Calculated properties

PET-OMAD-S (machine-learned potential) gives Bi substituting for Zr in ZrN (P63/mmc) (1 in 18) a substitution energy of 6.76 eV.

LDA+U gives a (110)-oriented hafnium titanate surface (Pmc21, #26) (10.7 Å thin film) an electron affinity of 4.10 eV.

DFT (PBEsol) gives a (100)-oriented Co2Pt3Ni surface (C2/m, #12) (6.5 Å thin film) a calculated band gap of 0.00 eV.

DFT (PBEsol) predicts that Pt3NiSi4 (Cmc21, #36) has a lattice constant a of 7.052 Å, a lattice constant b of 11.74 Å, a lattice constant c of 5.478 Å, a density of 11.07 g/cm³, a mean distance to the nearest neighbour of 2.365 Å and a mean distance from Ni to its 10 nearest neighbours of 2.585 Å.

GFN1-xTB (tight binding) gives an antimony dopant on a selenium site (Sb_Se) (site 3 of 3) in Nb2Mo2S5Se3 (P3m1, #156) (Sb doping level: 11.1%) a density of states within about 0.4 eV of the Fermi level of 0.633 states/eV per atom.

LAK predicts that a tungsten dopant on a zirconium site (W_Zr) in zirconium trialuminide (C2/m, #12) (substituted fraction x = 1/8) has a density of states within about 0.4 eV of the Fermi level of 0.275 states/eV per atom.

DFT (PBEsol) predicts that GaAlAs2 (Cm, #8) has a mean distance from As to its 4 nearest neighbours of 2.456 Å.

LDA (VWN) gives TiNiSi2 (Pmmm, #47) (+1.5% (010) epitaxial strain, {110} in tetragonal indexing) a density of states within about 0.4 eV of the Fermi level of 0.522 states/eV per atom.

DFT (PBEsol) gives a (001)-oriented α-Sr2VO4 surface (I4/mmm, #139) (19.2 Å thin film) a work function of 1.94 eV.

DFT (PBE) gives the neutral silicon vacancy (V_Si) (site 5 of 5) in NbW2GeSi5 (Cm, #8) (calculated in a cell of 27 atoms) a density of states within about 0.4 eV of the Fermi level of 0.360 states/eV per atom.

DFT (PBEsol) gives a phosphorus dopant on an arsenic site (P_As) in molybdenum monoarsenide (I41md, #109) (10% P doping, +0.5% biaxial strain in the (001) plane) a density of states within about 0.4 eV of the Fermi level of 0.643 states/eV per atom.

SevenNet-0 (machine-learned potential) predicts that Ni3Sn2S2 (R-3m, #166) has an energy of formation of -0.40 eV/atom.

DFT-LDA predicts that a two-dimensional structure of platinum(IV) sulfide (P-3m1, #164) (3L) has an electron affinity of 4.82 eV.

r2SCAN+rVV10 predicts that the (111) surface of LaB6 (Pm-3m) (7.2 Å film) has a work function of 4.48 eV. When it is measured, the work function is 2.9 eV (single crystal, (111) face, thermionic and retarding methods).

DFT (PBEsol) gives a neutral C vacancy in TaNbCN (Pmm2) (32-atom cell, from the pure elements) a defect formation energy of 1.67 eV.

DFT (PBE) gives a (100)-oriented Si3CGe2 surface (I-4m2, #119) (H-capped slab of thickness 3.7 Å) a calculated smallest direct gap of 1.140 eV.

revPBE gives a neutral tellurium-on-tin antisite defect (Te_Sn) (3-fold site) in Sn2GeSTe2 (P3m1, #156) (calculated in a cell of 24 atoms) a calculated gap between filled and empty levels of 0.000 eV.

DFT (PBEsol) gives Na3LiH8N4 (C2, #5) a static permittivity of 6.5.

r2SCAN+SOC gives a hafnium dopant on a zirconium site (Hf_Zr) in C15 ZrV2 (Fd-3m, #227) (Hf doping level: 25%) a density of states within about 0.4 eV of the Fermi level of 1.714 states/eV per atom.

DFT (PBEsol) gives a carbon dopant on a selenium site (C_Se) in hafnium silicon selenide (P4/nmm, #129) (-1% (001) epitaxial strain, dopant fraction 1/16) (remark: doubtful) a substitution energy of 3.51 eV.

HSE06@PBE predicts that SnGeSSe (R3m) has a calculated smallest direct gap of 0.288 eV.

r2SCAN meta-GGA gives a (11-20)-oriented BeGeAs2 surface (R3m, #160) (7.6 Å thin film) an ionization energy of 5.17 eV.

optB88-vdW predicts that Pt (Fm-3m) has a Poisson's ratio (Hill average) of 0.398, a longitudinal speed of sound in a polycrystal of 3.933 km/s, a transverse speed of sound in a polycrystal of 1.620 km/s and an elastic Debye temperature of 217.4 K. In the lab, it shows a Poisson's ratio of 0.39, a longitudinal speed of sound of 3.96 km/s (298 K), a transverse speed of sound of 1.67 km/s (polycrystal, 293 K) and a Debye temperature of 220 K (298 K, calorimetric, from heat capacity).

r2SCAN meta-GGA gives the (11-20) surface of Cs4CdAsP (R3m) (6.2 Å film) a surface energy of 0.18 J/m2.